Calculated properties

DFT-PBE gives TiPdSb (space group P4/nmm) a density of 8.16 g/cm³, an energy above competing phases of 35 meV/atom, a cohesive energy of 4.39 eV/atom and a states at Fermi level of 0.89 per eV per atom.
DFT-r2SCAN predicts that Be3Co4P (space group Im-3m) has a formation energy of -0.38 eV/atom.
r2SCAN+rVV10 predicts that V4Cs2O11 (space group Pmm2) has a formation energy of -2.58 eV/atom.
optB86b-vdW predicts that GaSiS (space group R-3m) has a net magnetic moment of 0.00 μB/atom.
DFT-r2SCAN gives CuLiO2 (space group C2/m) a volume of 9.3 Å³/atom.
DFT-r2SCAN gives RhNaAs (space group P2_1/c) a formation energy of -0.58 eV/atom.
DFT-r2SCAN predicts that Mn2Ni4GaGe (space group C2/m) has a net magnetic moment of 1.16 μB/atom.
r2SCANh predicts that TiRaO3 (space group R3m) has a theoretical least direct gap of 4.51 eV, a density of 7.75 g/cm³ and an energy above competing phases of -14 meV/atom.
G0W0 from r2SCAN predicts that CaCoTc2O6 (space group R3) (start: r²SCAN) has a band gap by G0W0 from r2SCAN of 1.76 eV, a least direct gap within one spin by G0W0 from r2SCAN of 2.01 eV, a splitting of the conduction edge between the spins by G0W0 from r2SCAN of 0.28 eV and a splitting of the valence edge between the spins by G0W0 from r2SCAN of 0.08 eV.
DFT-PBE predicts that hexagonal Laves phase Co2Mg has a formation energy of -0.02 eV/atom.
DFT-PBE gives orthorhombic sodium chromate(VI) a volume of 14.3 Å³/atom. When it is measured, the volume is 13.84 Å³/atom (diffraction).
r2SCAN+rVV10 gives Ga2NiCa (space group Cmcm) a volume of 17.7 Å³/atom. As measured, it has a volume of 18.29 Å³/atom (293 K, diffraction).
DFT-r2SCAN gives Pt2SrGe2 (space group I4/mmm) a net magnetic moment of 0.00 μB/atom.
DFT-PBE gives W2Ta (space group C2/m) a formation energy of -0.11 eV/atom.
DFT-r2SCAN predicts that TlNaS2 (space group P6_3/mmc) has an electronic permittivity by r2SCAN of 6.78.
DFT-r2SCAN predicts that BiIn2Au2 (space group P-3m1) (no spin) has a formation energy of -0.15 eV/atom.
DFT-r2SCAN predicts that BiPtEu (space group P6_3/mmc) has a net magnetic moment of 2.16 μB/atom.
HSEsol gives Cu2CaTeBr2 (space group P-3m1) a formation energy of -1.20 eV/atom.
DFT-r2SCAN predicts that UNaO3Br (space group Cmcm) (no spin) has a bulk modulus of 35 GPa.
DFT-r2SCAN gives Ru3Ga2Al (space group P4/mmm) a bulk modulus of 227 GPa.
r2SCAN+rVV10 predicts that αII-oxovanadium(V) phosphate has a density of 3.51 g/cm³, an energy above competing phases of -89 meV/atom and a cohesive energy of 5.72 eV/atom.
r2SCAN+U gives Cr2O3 (space group P6322) a formation energy of -2.23 eV/atom. In experiments on Cr2O3 (R-3c), the formation enthalpy is -1139.7 kJ/mol (298 K).
r2SCAN+rVV10 gives SnPt2S6 (space group P-31m) a density of 6.15 g/cm³ and a cohesive energy of 4.29 eV/atom.
DFT-r2SCAN gives cubic double perovskite BiKRb2F6 a density of 4.14 g/cm³ and a cohesive energy of 3.79 eV/atom.